Simulation summary

| Crystal | Symmetry | Method | Shear modulus of a randomly oriented polycrystal [GPa] | Isotropic Young's modulus [GPa] | Isotropic transverse contraction ratio | Elastic stiffness coefficient c11 [GPa] | Elastic stiffness coefficient c12 [GPa] | Elastic stiffness coefficient c13 [GPa] | experimental value |
|---|---|---|---|---|---|---|---|---|---|
| powellite (calcium molybdate) | - | MS2 | 38.5 | 99.9 | 0.296 | 146 | 63.7 | 48.8 | shear modulus 39.84 GPa (293 K, Hill average from single-crystal elastic constants), Young's modulus 103 GPa, Poisson's ratio 0.29, C11 144 GPa (powellite, single crystal, 298 K), C12 66.4 GPa (tetragonal, single crystal, 298 K), C13 44.8 GPa (single crystal, 293 K) |
| PdCrO2 | R-3m | r2SCAN0 | 84.0 | 222 | 0.320 | 292 | 109 | 136 | - |
| ferroelectric sodium nitrite | - | MS2 | 13.0 | 34.0 | 0.307 | 35.1 | 22.8 | 12.6 | - |
| colquiriite LiCAF | - | optB86b-vdW | 38.2 | 97.2 | 0.272 | 120 | 42.5 | 51.8 | Young's modulus 96 GPa |
| hcp Tc | P63/mmc | PBE0 | 139 | 367 | 0.323 | 577 | 255 | 197 | shear modulus 123 GPa (hcp, polycrystal, 298 K), Young's modulus 318 GPa (hcp, polycrystal, 298 K), Poisson's ratio 0.31 (hcp) |
| xenotime thulium phosphate | - | r²SCAN | 76.1 | 198 | 0.299 | 309 | 34.2 | 107 | Young's modulus 162 GPa (polycrystal, 98% dense), Poisson's ratio 0.303 (polycrystal, 98% dense) |
| CaF2 | Fm-3m | BEEF-vdW | 35.6 | 91.1 | 0.281 | 145 | 31.6 | 31.6 | shear modulus 42.7 GPa (polycrystal, 298 K, Hill average computed from single-crystal elastic constants), Young's modulus 103 GPa, Poisson's ratio 0.29 (cubic, polycrystal, 293 K), C11 165 GPa (single crystal, 220 K), C12 44.5 GPa (at room temperature, on a single crystal) |
| rock salt ytterbium telluride | - | PBE+D3 | 31.2 | 75.5 | 0.212 | 124 | 3.8 | 3.8 | - |
| Mn3O4 | I41/amd | LDA | 40.8 | 116 | 0.415 | 289 | 196 | 196 | - |
| PbAlO4B | Pnma | r²SCAN | 53.4 | 133 | 0.245 | 87.7 | 38.0 | 84.5 | - |
| rock-salt BaO | Fm-3m | BEEF-vdW | 35.7 | 90.8 | 0.272 | 113 | 42.8 | 42.8 | shear modulus 35.4 GPa, Poisson's ratio 0.282 (rock salt, 280 K, adiabatic, Hill average of single-crystal constants, ultrasonic pulse), C11 125.7 GPa (single crystal, 293 K, ultrasonic), C12 50 GPa |
| rock salt europium monoxide | - | B3LYP | 59.3 | 146 | 0.228 | 173 | 47.1 | 47.1 | C11 192 GPa (78 K), C12 42.5 GPa (78 K) |
| rock salt hafnium nitride | - | OFR2 | 160 | 407 | 0.267 | 628 | 123 | 123 | shear modulus 202 GPa (cubic), Young's modulus 464 GPa (NaCl type), Poisson's ratio 0.25 (cubic), C11 679 GPa (rock salt), C12 119 GPa (295 K, neutron scattering) |
| Mn3Sn | P63/mmc | HSE | 36.6 | 91.9 | 0.256 | 110 | 33.5 | 42.4 | C13 18.1 GPa (hexagonal kagome, antiferromagnetic, single crystal, 300 K, resonant ultrasound spectroscopy) |
| chalcopyrite silver gallium sulfide | - | rVV10 | 18.2 | 49.8 | 0.367 | 82.0 | 55.8 | 54.2 | shear modulus 19 GPa, Young's modulus 52 GPa, Poisson's ratio 0.37, C11 87.9 GPa (tetragonal, single crystal, 298 K), C12 58.4 GPa (tetragonal, single crystal, 298 K), C13 59.6 GPa (average of published measurements) |
| Ca5(PO4)3F | P63/m | RPBE | 35.3 | 90.2 | 0.278 | 107 | 26.6 | 55.9 | shear modulus 46.6 GPa (fluorapatite), Young's modulus 120 GPa (fluorapatite, mineral, ultrasonic), Poisson's ratio 0.27 (fluorapatite, isotropic polycrystalline average), C11 143.4 GPa (fluorapatite, sonic velocity), C12 44.5 GPa (fluorapatite, single crystal, 298 K), C13 57.5 GPa (fluorapatite, sonic velocity) |
| gamma-CuI | F-43m | vdW-DF-cx | 14.6 | 39.5 | 0.357 | 56.9 | 40.4 | 40.4 | C11 45.1 GPa (sphalerite), C12 30.7 GPa (sphalerite) |
| dolomite CaMg(CO3)2 | R-3 | LDA | 48.9 | 128 | 0.303 | 226 | 81.2 | 71.9 | shear modulus 45.7 GPa (295 K, Voigt-Reuss-Hill average of measured elastic constants), Young's modulus 116.6 GPa (dolomite), Poisson's ratio 0.3 (dolomite), C11 205 GPa (ultrasonic), C12 71 GPa (dolomite, 298 K), C13 57.4 GPa (ultrasonic) |
| forsterite (magnesium orthosilicate) | Pnma | MS2 | 82.8 | 206 | 0.241 | 206 | 74.3 | 70.2 | shear modulus 81.3 GPa (olivine, 300 K), Young's modulus 198 GPa (296 K, from the bulk modulus and Poisson's ratio measured by Chung), Poisson's ratio 0.239 (orthorhombic, polycrystal, 293 K, isotropic average from single-crystal data) |
| zinc blende indium arsenide | F-43m | r2SCAN+rVV10 | 28.6 | 74.0 | 0.295 | 84.5 | 47.8 | 47.8 | shear modulus 28 GPa, Young's modulus 76 GPa (polycrystal), Poisson's ratio 0.3, C11 83.29 GPa (zincblende, 298 K, n-type, ultrasound), C12 45.26 GPa (single crystal, 293 K) |
| spinel germanium nitride | - | r²SCAN | 179 | 432 | 0.204 | 398 | 166 | 166 | shear modulus 188 GPa (laser ultrasonics) |
| B2 nitinol | - | optB86b-vdW | 27.2 | 77.4 | 0.425 | 186 | 163 | 163 | Young's modulus 83 GPa (austenite, approximate value), Poisson's ratio 0.33 (austenite), C11 180 GPa (B2), C12 150 GPa (B2); TiNi (phase not stated): shear modulus 27 GPa (parent (austenite) phase) |
| BaZnF4 | Cmc21 | BLYP | 21.1 | 56.1 | 0.327 | 110 | 39.3 | 57.2 | - |
| neodymium hexaboride (NdB6) | Pm-3m | B3LYP | 109 | 271 | 0.243 | 465 | 31.4 | 31.4 | C11 469 GPa (single crystal, 200 K, ultrasonic), C12 73 GPa (single crystal, 200 K, ultrasonic) |